First-principles data

- triclinic ZnIn3AsS4 [P1]: HISS V/N 25.6 Å³/atom
- rhombohedral Al5N2P3 [R3m]: r²SCAN+SOC V/N 16.1 Å³/atom
- tetragonal TiSiC2 [P-4m2], under 15 GPa: r²SCAN V/N 11.0 Å³/atom
- triclinic TiGe3N4O2 [P1]: PBEsol V/N 14.6 Å³/atom
- 1T-PdS2 [P-3m1]: rVV10 V/N 18.3 Å³/atom [observed: PdS2 (Pbca): volume = 18.99 Å³/atom (diffraction)]
- tetragonal Co4Ga3Ge [P4/mmm]: PET-OMat-S (machine-learned potential) V/N 12.1 Å³/atom
- Ca6S5Se [C2/m]: r²SCAN V/N 23.6 Å³/atom
- cubic ErInCu4 [F-43m]: SevenNet-0 (machine-learned potential) V/N 15.6 Å³/atom
- monoclinic Ca3In6BiSb2 [C2/m]: PET-OMat-S (machine-learned potential) V/N 28.1 Å³/atom
- Co2CuAl3 [C2/m]: r²SCAN (remark: doubtful) V/N 12.0 Å³/atom
- MgFeNi2C [P4/mmm]: PBEsol V/N 10.6 Å³/atom
- rhombohedral FrRb2Ag3Bi2 [R-3m]: LAK V/N 39.1 Å³/atom
- rhombohedral barium selenide [R3m]: r²SCAN V/N 36.6 Å³/atom [observed: BaSe (Fm-3m): volume = 35.94 Å³/atom (diffraction)]
- rhombohedral HgSc4As4Se [R3m], -3% strain applied along the [11-20] axis: HSE06 V/N 28.4 Å³/atom
- monoclinic TiSeHI [Cm]: HSE06+D3 V/N 18.3 Å³/atom
- rhombohedral KNa2Au3SbP [R3m]: BEEF-vdW V/N 26.3 Å³/atom
- orthorhombic HfNb2Mo [Cmmm]: HSE06 V/N 18.3 Å³/atom
- cubic Cs2NaZnF6 [Fm-3m], under 16 GPa: vdW-DF-C09 V/N 13.2 Å³/atom
- SrAgSn3 [I4mm]: MACE-MPA-0 (machine-learned potential) V/N 29.1 Å³/atom
- orthorhombic vanadium digermanide [Fddd]: PBEsol V/N 14.3 Å³/atom
- Sn3O4 [P21/c]: r²SCAN+rVV10 V/N 16.1 Å³/atom
- monoclinic Mo3S2SeTe3 [Cm], under 2 GPa: rVV10 V/N 22.0 Å³/atom
- orthorhombic ordered MgInI1.5Br0.5Cl [Fmmm]: TPSSh V/N 31.7 Å³/atom
- ferroelectric sodium nitrite, under 2.5 GPa: PET-OMat-S (machine-learned potential) V/N 12.7 Å³/atom [observed: NaNO2 (Imm2) at ambient pressure: volume = 13.92 Å³/atom (diffraction)]
- Ba6ZrSe6S2 [I4/mmm]: r²SCAN V/N 36.1 Å³/atom
- tetragonal Hf5Ni [P4/mmm]: HSE06 V/N 20.4 Å³/atom
- orthorhombic Sc3Zr2TiCo6 [Cmmm], biaxially strained by -2.4% in the (001) plane: PET-OMat-S (machine-learned potential) V/N 15.0 Å³/atom
- HgMgSe2 [Pmc21], +3.6% biaxial strain in the (001) plane: PBEsol V/N 28.5 Å³/atom
- cubic krypton [Pm-3n], under 6 GPa: CHGNet 0.3.0+D3(BJ) (machine-learned potential) V/N 26.1 Å³/atom
- tetragonal Mg2AuCu [P4/mmm]: LDA V/N 15.6 Å³/atom
- cubic Zn2CuAs [Fm-3m]: r²SCAN V/N 15.3 Å³/atom
- trigonal Mo2Ge [P-3m1]: vdW-DF2 V/N 16.8 Å³/atom